At the DFT-PBEsol level, InSbF6 (space group C2/m) shows a calculated band gap of 2.77 eV.

According to HSE03+SOC, WPtGe (space group Pnma) (on the lattice of TiPtGe) has a calculated band gap of 0.00 eV.

According to HSE06+D3, KSbI4 (space group C2/m) (biaxially strained by -0.75% in the (100) plane) has a calculated band gap of 2.11 eV.

According to evGW0@r2SCAN, Li2TiF6 (space group P4_2/mnm) (biaxially strained by +2.4% in the (100) plane, cell otherwise fixed) has a calculated band gap of 9.58 eV.

According to BEEF-vdW, TaTi (space group P4/nmm) (biaxially strained by -3% in the (100) plane) has a calculated band gap of 0.00 eV.

According to DFT (LDA), HfZrCo2Zn2 (space group Amm2) has a calculated band gap of 0.00 eV.

According to DFT-HSE06, Pb7STe6 (space group R-3m) (at 8 gigapascals) has a calculated band gap of 0.68 eV.

At the DFT-HSE06 level, Mo3InO9 (space group P6mm) (+1.2% uniaxial strain parallel to [0001]) shows a calculated band gap of 0.00 eV.

At the HSE06+D3 level, Zr2TiS3Se3 (space group R3) (+1% [11-20] uniaxial strain, lateral dimensions fixed) shows a calculated band gap of 0.98 eV.

At the DFT-HSE06 level, ZnTl3AsSe4 (space group P1) (biaxially strained by -1% in the (001) plane) shows a calculated band gap of 0.74 eV.

According to DFT-PBEsol, Sc3Hf2ZrIr6 (space group Cmmm) has a calculated band gap of 0.00 eV.

According to DFT-HSE06, Bi4Ti3O12 (space group I4/mmm) has a calculated band gap of 2.88 eV. As measured, Bi4Ti3O12 (orthorhombic layered perovskite (Aurivillius), Aea2) has a band gap of 3.33 eV (powder, UV-vis diffuse reflectance spectroscopy).

At the GW (G₀W₀@r2SCAN) level, BaLi4Sb2 (space group R-3m) (+4.5% shear deformation between [0001] and [11-20]) shows a calculated band gap of 1.19 eV.

According to DFT-PBEsol, KAlSe2 (space group I-42d) has a calculated band gap of 2.60 eV.

According to r2SCAN+SOC, HfPd2In (space group P4/mmm) (biaxially strained by -0.8% in the (001) plane) has a calculated band gap of 0.00 eV. Experimentally, unstrained HfPd2In (Heusler, Fm-3m) has a band gap of 0 eV (a metal, no gap).

According to LAK, Na6CdSn2 (space group C2/m) (biaxially strained by -3% in the (100) plane, cell otherwise fixed) has a calculated band gap of 0.00 eV.

At the SCAN+rVV10 level, LiN3 (space group R-3m) (+1.12% shear deformation between [0001] and [1-100]) shows a calculated band gap of 3.90 eV.

According to LAK, BaMg2LaFe (space group P4/mmm) has a calculated band gap of 0.00 eV.

At the HSE06@PBE level, Cd2Sn2SiO8 (space group C2/m) (at 5 gigapascals) shows a calculated band gap of 2.73 eV.

According to DFT (LDA), Ca2PtO4 (space group Cmmm) has a calculated band gap of 1.19 eV.

At the HSE12s level, C (space group R-3m) (-1% uniaxial strain parallel to [0001]) shows a calculated band gap of 0.00 eV. Experimentally, unstrained C (diamond) has a band gap of 5.5 eV (indirect, CVD diamond, EELS).

According to evGW0@r2SCAN, ScBiO4 (space group Cmmm) (biaxially strained by -0.5% in the (010) plane) has a calculated band gap of 2.23 eV.

According to LAK, Hf3SnC4 (space group Pm) (fixed Ge3SnC4 cell) has a calculated band gap of 0.00 eV.

According to WC, NiRh2Cu5 (space group Pmmm) has a calculated band gap of 0.00 eV.

At the TM level, TiPdNiAl (space group P-6m2) shows a calculated band gap of 0.00 eV.

According to CAM-B3LYP, C10H24P2O4 (space group C2/m) has a calculated band gap of 8.15 eV.

At the DFT-PBEsol level, SrAuIn (space group Pnma) shows a calculated band gap of 0.00 eV.

According to DFT-HSE06, PbSiN2 (space group I-42d) (fixed CaSiN2 cell) has a calculated band gap of 0.94 eV.

At the DFT-HSE06 level, La4PdO7 (space group C2/m) shows a calculated band gap of 2.19 eV.

According to vdW-DF3-opt2, AuGaS2 (space group I-42d) (fixed AgGaS2 cell) has a calculated band gap of 0.00 eV.

At the evGW@r2SCAN level, C8H6Se2 (space group P2_1/c) (fixed C8H6S2 cell) shows a calculated band gap of 4.27 eV.

At the PBE0 level, Tl2YBiS4 (space group P2/m) (on the lattice of K2YBiS4) shows a calculated band gap of 2.05 eV.